First-principles data

Within r2SCAN, mu-phase Ta₇Ni₆ is found to have a calculated band gap of 0.00 eV.

SnF₄ [I4/mmm] was studied in PBE, where its density equals 4.24 g/cm3 and its energy of cohesion equals 3.92 eV/atom. Experimentally, it has a density of 4.78 g/cm³ (tetragonal, 298 K) and a cohesive energy of 3.69 eV per atom (heats of formation).

Within PBE, SrMnBi₂ [I4/mmm] is found to have a max. atomic moment of 3.91 Bohr magnetons, a saturation magnetic polarisation Js of 0.00 T, a magnitude of the spin polarisation P at the Fermi energy of 0.0 % and an energetic preference for ferromagnetism over the lowest-lying alternative ordering of -294 meV per magnetic atom. In experiments on SrMnBi2 (I4/mmm), the ordered moment is 3.75 μB (for Mn, at 10 K, by neutron diffraction, on a single crystal).

Ra(PF₆)₂ [C2] was studied in r²SCAN+rVV10, where its formation enthalpy equals -3.17 eV/atom.

RbNa2H3 [Immm] was studied in r2SCAN, where its formation enthalpy equals -0.26 eV/atom.

Ac₂NiCrO₆ [I4/m] was studied in r²SCAN+U, where its formation enthalpy equals -2.86 eV/atom.

Within r²SCAN+rVV10, K₂SrMgBi₂ [Pmc2₁] is found to have a calculated band gap of 0.55 eV.

Within HSE06, SrAlSnH [P3m1] is found to have a calculated minimum direct band gap of 1.65 eV.

Within r²SCAN+rVV10, AgMnP₂S₆ [C2] is found to have a formation enthalpy of -0.45 eV/atom.

Within HSE06, CoSeCl [P-3m1] is found to have a calculated minimum direct band gap of 2.60 eV.

Within G₀W₀@HSE06, Cs₃Ag₃P₂ [R-3m] (start: HSE06) is found to have a lowest direct QP gap from one-shot GW starting from HSE06 of 2.54 eV and an excess of the smallest direct quasiparticle bandgap over the fundamental one in one-shot GW from HSE06 of 0.00 eV.

Within r²SCAN+rVV10, Rb2TlSb [Fm-3m] is found to have an average volume per atom of 38.4 Å³ per atom.

Within vdW-DF3-opt2, AcOBr [P4/nmm] is found to have a density of 7.81 g/cm3 and a decomposition energy ΔEd (compound minus competing phases) of -202 meV per atom. When AcOBr (P4/nmm) is measured, the density is 7.89 g/cm³ (tetragonal).

RbFeBrCl2 [I4/mcm] was studied in r2SCAN, where its density equals 3.73 g/cm3 and its energy of cohesion equals 3.34 eV/atom.

Within r2SCAN, LaCuP [P6₃/mmc] is found to have a bulk modulus B of 102 GPa.

Within r2SCAN, BaCuFeO3 [C2/c] is found to have a calculated minimum direct band gap of 0.64 eV.

Within PBE force theorem, mean field, CsCoFeO₄ [P312] (transition: Néel) is found to have a mean-field T_N from force-theorem exchange parameters of 2631 K.

HCl phase III was studied in r²SCAN+rVV10, where its calculated band gap equals 6.35 eV.

Within HSE06, BaSrBi₂O₆ [Cm] is found to have a formation enthalpy of -1.77 eV/atom.

Rb₂BaPt₂Te₄ [Immm] was studied in r²SCAN+rVV10, where its formation enthalpy equals -0.96 eV/atom.

Cs₂Au₃As₂ [P-3m1] was studied in r²SCAN+rVV10, where its average volume per atom equals 34.5 Å³ per atom.

Within LDA, Mg₅Ir₂Pt [I4₁/amd] (compare: mixture) is found to have a calculated Eg (LDA) of 0.00 eV.

Within r2SCAN, 2H-WSeS [P6₃mc] is found to have an average volume per atom of 20.3 Å³ per atom.

CsClO₃ [R3m] was studied in r²SCAN0, where its calculated band gap equals 8.23 eV.